DFT results

Q: What does r²SCAN, harmonic give for Rb2KTbF6 (space group R3, No. 146)?
A: The softest optical mode frequency at the Γ point (r2SCAN, negative for an unstable mode) is 10 1/cm, the max. phonon frequency at q = 0 (r2SCAN, without NAC) is 479 1/cm, the lowest cell-doubling phonon frequency (r2SCAN, negative if imaginary) is -11 1/cm, the frequency of the most unstable phonon mode from r2SCAN (negative, or 0 if all modes are stable) is -19 1/cm and the upper limit of the r2SCAN phonon spectrum is 480 1/cm.

Q: What does r²SCAN, harmonic give for KZnH3 (space group Pm-3m) (at: R)?
A: The softest optical mode frequency at the Γ point (r2SCAN, negative for an unstable mode) is 112 1/cm, the max. phonon frequency at q = 0 (r2SCAN, without NAC) is 1099 1/cm, the lowest cell-doubling phonon frequency (r2SCAN, negative if imaginary) is -850 1/cm, the frequency of the most unstable phonon mode from r2SCAN (negative, or 0 if all modes are stable) is -850 1/cm, the upper limit of the r2SCAN phonon spectrum is 1239 1/cm and the ω_min(R) (r²SCAN, negative if imaginary) is -543 1/cm.

Q: What does r²SCAN, harmonic give for ordered ScHf0.5Zr0.5N2 (space group P4/mmm, No. 123)?
A: The softest optical mode frequency at the Γ point (r2SCAN, negative for an unstable mode) is 173 1/cm, the max. phonon frequency at q = 0 (r2SCAN, without NAC) is 520 1/cm, the lowest cell-doubling phonon frequency (r2SCAN, negative if imaginary) is 123 1/cm, the frequency of the most unstable phonon mode from r2SCAN (negative, or 0 if all modes are stable) is 0 1/cm, the upper limit of the r2SCAN phonon spectrum is 599 1/cm and the average phonon frequency (r2SCAN) is 361 1/cm.

Task: estimate the r²SCAN, harmonic result for Ac2PI (space group R-3m).
Answer: softest optical mode frequency at the Γ point (r2SCAN, negative for an unstable mode) 73 1/cm, max. phonon frequency at q = 0 (r2SCAN, without NAC) 276 1/cm, lowest cell-doubling phonon frequency (r2SCAN, negative if imaginary) 33 1/cm, frequency of the most unstable phonon mode from r2SCAN (negative, or 0 if all modes are stable) 0 1/cm, upper limit of the r2SCAN phonon spectrum 278 1/cm and average phonon frequency (r2SCAN) 119 1/cm

Task: estimate the r²SCAN, harmonic result for alpha-hexacelsian (barium aluminosilicate) (at: L).
Answer: softest optical mode frequency at the Γ point (r2SCAN, negative for an unstable mode) 85 1/cm, max. phonon frequency at q = 0 (r2SCAN, without NAC) 1177 1/cm, lowest cell-doubling phonon frequency (r2SCAN, negative if imaginary) -21 1/cm, frequency of the most unstable phonon mode from r2SCAN (negative, or 0 if all modes are stable) -21 1/cm, upper limit of the r2SCAN phonon spectrum 1264 1/cm and r²SCAN minimum phonon frequency at L (imaginary frequencies reported as negative) -21 1/cm

Task: estimate the r²SCAN+rVV10, harmonic result for Ba3SbN (space group R3m, No. 160) (element: Ba).
Answer: softest optical mode frequency at the Γ point (r2SCAN, negative for an unstable mode) 31 1/cm, max. phonon frequency at q = 0 (r2SCAN, without NAC) 207 1/cm, lowest cell-doubling phonon frequency (r2SCAN, negative if imaginary) -2 1/cm and upper limit of the r2SCAN phonon spectrum 394 1/cm

Task: estimate the r²SCAN, harmonic result for LiPtH2 (space group R-3m, No. 166).
Answer: softest optical mode frequency at the Γ point (r2SCAN, negative for an unstable mode) 290 1/cm, max. phonon frequency at q = 0 (r2SCAN, without NAC) 2237 1/cm, lowest cell-doubling phonon frequency (r2SCAN, negative if imaginary) 63 1/cm, frequency of the most unstable phonon mode from r2SCAN (negative, or 0 if all modes are stable) 0 1/cm, upper limit of the r2SCAN phonon spectrum 2238 1/cm and average phonon frequency (r2SCAN) 762 1/cm

Q: What does r²SCAN, harmonic give for Ag2YBiS4 (space group R-3m, No. 166)?
A: The softest optical mode frequency at the Γ point (r2SCAN, negative for an unstable mode) is -6 1/cm, the max. phonon frequency at q = 0 (r2SCAN, without NAC) is 282 1/cm, the lowest cell-doubling phonon frequency (r2SCAN, negative if imaginary) is 2 1/cm and the upper limit of the r2SCAN phonon spectrum is 303 1/cm.

Task: estimate the r²SCAN+rVV10, harmonic result for thallium bismuth telluride (space group R-3m, No. 166) (element: Tl).
Answer: softest optical mode frequency at the Γ point (r2SCAN, negative for an unstable mode) 46 1/cm, max. phonon frequency at q = 0 (r2SCAN, without NAC) 111 1/cm, lowest cell-doubling phonon frequency (r2SCAN, negative if imaginary) 26 1/cm, frequency of the most unstable phonon mode from r2SCAN (negative, or 0 if all modes are stable) 0 1/cm, upper limit of the r2SCAN phonon spectrum 135 1/cm and average phonon frequency (r2SCAN) 70 1/cm

Task: estimate the r²SCAN, harmonic result for W2Te3O15 (space group R-3c, No. 167) (element: Te).
Answer: softest optical mode frequency at the Γ point (r2SCAN, negative for an unstable mode) 70 1/cm, max. phonon frequency at q = 0 (r2SCAN, without NAC) 1028 1/cm, upper limit of the r2SCAN phonon spectrum 1028 1/cm, average phonon frequency (r2SCAN) 407 1/cm, upper edge divided by lower edge of the lowest-frequency gap in the r2SCAN phonon spectrum (set to 1 without a gap) 1.15 and phonon zero-point energy computed with the r2SCAN functional 75.7 meV atom⁻¹

Q: What does r²SCAN+rVV10, harmonic give for 1T-TiSeS?
A: The softest optical mode frequency at the Γ point (r2SCAN, negative for an unstable mode) is 129 1/cm, the max. phonon frequency at q = 0 (r2SCAN, without NAC) is 360 1/cm, the lowest cell-doubling phonon frequency (r2SCAN, negative if imaginary) is 26 1/cm, the frequency of the most unstable phonon mode in r2SCAN with van der Waals corrections (negative, or 0 if none is unstable) is 0 1/cm, the upper limit of the r2SCAN phonon spectrum is 371 1/cm and the average phonon frequency (r2SCAN) is 194 1/cm.

Q: What does r²SCAN, harmonic give for CaThTcH6 (space group F-43m, No. 216)?
A: The softest optical mode frequency at the Γ point (r2SCAN, negative for an unstable mode) is 135 1/cm, the max. phonon frequency at q = 0 (r2SCAN, without NAC) is 1651 1/cm, the lowest cell-doubling phonon frequency (r2SCAN, negative if imaginary) is -56 1/cm, the frequency of the most unstable phonon mode from r2SCAN (negative, or 0 if all modes are stable) is -56 1/cm and the upper limit of the r2SCAN phonon spectrum is 1651 1/cm.

Q: What does r²SCAN+rVV10, harmonic give for ScTaS4 (space group P2, No. 3)?
A: The softest optical mode frequency at the Γ point (r2SCAN, negative for an unstable mode) is 90 1/cm, the max. phonon frequency at q = 0 (r2SCAN, without NAC) is 378 1/cm, the lowest cell-doubling phonon frequency (r2SCAN, negative if imaginary) is -22 1/cm, the frequency of the most unstable phonon mode from r2SCAN (negative, or 0 if all modes are stable) is -22 1/cm and the upper limit of the r2SCAN phonon spectrum is 398 1/cm.

Q: What does r²SCAN+rVV10, harmonic give for Rb4BaSb2 (space group R-3m, No. 166) (element: Ba)?
A: The softest optical mode frequency at the Γ point (r2SCAN, negative for an unstable mode) is 27 1/cm, the max. phonon frequency at q = 0 (r2SCAN, without NAC) is 118 1/cm, the lowest cell-doubling phonon frequency (r2SCAN, negative if imaginary) is -31 1/cm, the frequency of the most unstable phonon mode from r2SCAN (negative, or 0 if all modes are stable) is -31 1/cm and the upper limit of the r2SCAN phonon spectrum is 127 1/cm.

Task: estimate the r²SCAN, harmonic result for LaRh6Si4 (space group P-6m2, No. 187).
Answer: softest optical mode frequency at the Γ point (r2SCAN, negative for an unstable mode) 106 1/cm, max. phonon frequency at q = 0 (r2SCAN, without NAC) 388 1/cm, lowest cell-doubling phonon frequency (r2SCAN, negative if imaginary) 73 1/cm, frequency of the most unstable phonon mode from r2SCAN (negative, or 0 if all modes are stable) 0 1/cm, upper limit of the r2SCAN phonon spectrum 388 1/cm and average phonon frequency (r2SCAN) 219 1/cm

Q: What does r²SCAN, harmonic give for Li3FeMoO5 (space group P-1, No. 2)?
A: The softest optical mode frequency at the Γ point (r2SCAN, negative for an unstable mode) is 134 1/cm, the max. phonon frequency at q = 0 (r2SCAN, without NAC) is 704 1/cm, the lowest cell-doubling phonon frequency (r2SCAN, negative if imaginary) is 74 1/cm, the frequency of the most unstable phonon mode from r2SCAN (negative, or 0 if all modes are stable) is 0 1/cm, the upper limit of the r2SCAN phonon spectrum is 734 1/cm and the average phonon frequency (r2SCAN) is 357 1/cm.

When GeO2 (P42/mnm) is measured, the highest zone-centre phonon is 870 cm⁻¹ (rutile, single crystal, B2g, Raman).
Q: What does r²SCAN, harmonic give for rutile germania (space group P42/mnm, No. 136)?
A: The softest optical mode frequency at the Γ point (r2SCAN, negative for an unstable mode) is 167 1/cm, the max. phonon frequency at q = 0 (r2SCAN, without NAC) is 855 1/cm, the lowest cell-doubling phonon frequency (r2SCAN, negative if imaginary) is 135 1/cm, the frequency of the most unstable phonon mode from r2SCAN (negative, or 0 if all modes are stable) is 0 1/cm, the upper limit of the r2SCAN phonon spectrum is 855 1/cm and the average phonon frequency (r2SCAN) is 455 1/cm.

When CuAlO2 (delafossite, R-3m) is measured, the highest zone-centre phonon is 767 cm⁻¹ (powder, Raman spectroscopy).
Q: What does r²SCAN, harmonic give for 2H-CuAlO2 (space group P63/mmc)?
A: The softest optical mode frequency at the Γ point (r2SCAN, negative for an unstable mode) is 77 1/cm, the max. phonon frequency at q = 0 (r2SCAN, without NAC) is 862 1/cm, the lowest cell-doubling phonon frequency (r2SCAN, negative if imaginary) is 43 1/cm, the frequency of the most unstable phonon mode from r2SCAN (negative, or 0 if all modes are stable) is 0 1/cm, the upper limit of the r2SCAN phonon spectrum is 881 1/cm and the average phonon frequency (r2SCAN) is 420 1/cm.

Q: What does r²SCAN, harmonic give for NbSiSb (space group P4/nmm, No. 129) (element: Sb)?
A: The softest optical mode frequency at the Γ point (r2SCAN, negative for an unstable mode) is 109 1/cm, the max. phonon frequency at q = 0 (r2SCAN, without NAC) is 379 1/cm, the lowest cell-doubling phonon frequency (r2SCAN, negative if imaginary) is 71 1/cm, the frequency of the most unstable phonon mode from r2SCAN (negative, or 0 if all modes are stable) is 0 1/cm, the upper limit of the r2SCAN phonon spectrum is 403 1/cm and the average phonon frequency (r2SCAN) is 221 1/cm.

Q: What does r²SCAN, harmonic give for Sr2AlSbO6 (space group C2/m, No. 12) (element: Sb)?
A: The softest optical mode frequency at the Γ point (r2SCAN, negative for an unstable mode) is 16 1/cm, the max. phonon frequency at q = 0 (r2SCAN, without NAC) is 817 1/cm, the lowest cell-doubling phonon frequency (r2SCAN, negative if imaginary) is 72 1/cm, the frequency of the most unstable phonon mode from r2SCAN (negative, or 0 if all modes are stable) is 0 1/cm, the upper limit of the r2SCAN phonon spectrum is 817 1/cm and the average phonon frequency (r2SCAN) is 348 1/cm.

Q: What does r²SCAN, harmonic give for Th3Ni3Sb4 (space group I-43d, No. 220) (element: Sb)?
A: The softest optical mode frequency at the Γ point (r2SCAN, negative for an unstable mode) is 76 1/cm, the max. phonon frequency at q = 0 (r2SCAN, without NAC) is 195 1/cm, the lowest cell-doubling phonon frequency (r2SCAN, negative if imaginary) is 55 1/cm, the frequency of the most unstable phonon mode from r2SCAN (negative, or 0 if all modes are stable) is 0 1/cm, the upper limit of the r2SCAN phonon spectrum is 195 1/cm and the average phonon frequency (r2SCAN) is 127 1/cm.

Q: What does r²SCAN, harmonic give for AcRhH3 (space group Pm-3m, No. 221)?
A: The softest optical mode frequency at the Γ point (r2SCAN, negative for an unstable mode) is 86 1/cm, the max. phonon frequency at q = 0 (r2SCAN, without NAC) is 934 1/cm, the lowest cell-doubling phonon frequency (r2SCAN, negative if imaginary) is -362 1/cm, the frequency of the most unstable phonon mode from r2SCAN (negative, or 0 if all modes are stable) is -362 1/cm and the upper limit of the r2SCAN phonon spectrum is 935 1/cm.

Q: What does r²SCAN, harmonic give for Na2Li7As3 (space group P4/mmm)?
A: The softest optical mode frequency at the Γ point (r2SCAN, negative for an unstable mode) is -18 1/cm, the max. phonon frequency at q = 0 (r2SCAN, without NAC) is 433 1/cm, the lowest cell-doubling phonon frequency (r2SCAN, negative if imaginary) is 7 1/cm and the upper limit of the r2SCAN phonon spectrum is 445 1/cm.

Q: What does r²SCAN, harmonic give for niobium monoxide (space group Pm-3m, No. 221)?
A: The softest optical mode frequency at the Γ point (r2SCAN, negative for an unstable mode) is 133 1/cm, the max. phonon frequency at q = 0 (r2SCAN, without NAC) is 495 1/cm, the lowest cell-doubling phonon frequency (r2SCAN, negative if imaginary) is 112 1/cm, the frequency of the most unstable phonon mode from r2SCAN (negative, or 0 if all modes are stable) is 0 1/cm, the upper limit of the r2SCAN phonon spectrum is 624 1/cm and the average phonon frequency (r2SCAN) is 323 1/cm.